Computed values

We ran PBE+D3(BJ) on high tridymite (SiO2) (-3% biaxial strain in the (11-20) plane, other dimensions held) and found that its energy difference ΔE with respect to the unstrained lattice is 32.17 meV atom⁻¹ and its mean biaxial stress (tension positive) is -10.48 GPa. When NaRbSe (F-43m) is calculated with MACE-MPA-0 (machine-learned potential), the lowest ω_opt(Γ) (< 0 if imaginary) is 95.50 cm-1. We ran DFT-PBEsol on 2H-InAs and found that its shear modulus (VRH average) is 25.31 GPa, its polycrystalline Young's modulus (Hill) is 65.92 GPa, its elastic modulus C11 is 92.19 GPa, its elastic modulus C12 is 42.18 GPa, its elastic modulus C13 is 30.87 GPa and its elastic modulus C33 is 108.0 GPa. Measurements on InAs (F-43m) find a shear modulus of 29.5 GPa (isotropic average of measured elastic constants) and a Young's modulus of 74 GPa. When SnSi4C5 (P3m1) (+1.5% biaxial strain in the (0001) plane) is calculated with DFT-PBEsol, the hole conductivity effective mass (directional harmonic mean) is 0.605 m_0, the energy difference ΔE with respect to the unstrained lattice is 7.597 meV atom⁻¹ and the mean biaxial stress (tension positive) is 7.112 GPa. We ran DFT-PBEsol on W2HfCN2 (P3m1) (at 9 GPa) and found that its volume is 10.3 Å³/atom. We ran PBEsol+D3(BJ) on Al4PAs3 (Amm2) and found that its lowest ω_opt(Γ) (< 0 if imaginary) is 67.29 cm-1. When delafossite InCuO2 (+1.6% biaxial strain in the (10-10) plane) is calculated with PET-MAD-S 1.6 (machine-learned potential), the energy difference ΔE with respect to the unstrained lattice is 5.586 meV atom⁻¹ and the mean biaxial stress (tension positive) is 4.040 GPa. We ran MACE-MPA-0 (machine-learned potential) on Fe2Pt3Pd3 (P4mm) and found that its enthalpy of formation is -0.16 eV atom⁻¹. We ran r2SCAN+SOC on CaTiO3 (P4mm) (remark: doubtful) and found that its hole conductivity effective mass (directional harmonic mean) is 1.315 m_0. When Mn2VSi (Fm-3m) is calculated with DFT-r2SCAN (remark: doubtful), the Debye temperature from elastic constants is 415.8 K. When CrAlKO4 (Imm2) is calculated with PBE+U, the net spin moment is 0.29 μB per atom. When Ni7FeGe4O16 (P-1) is calculated with PBE+U, the enthalpy of formation is -1.67 eV atom⁻¹.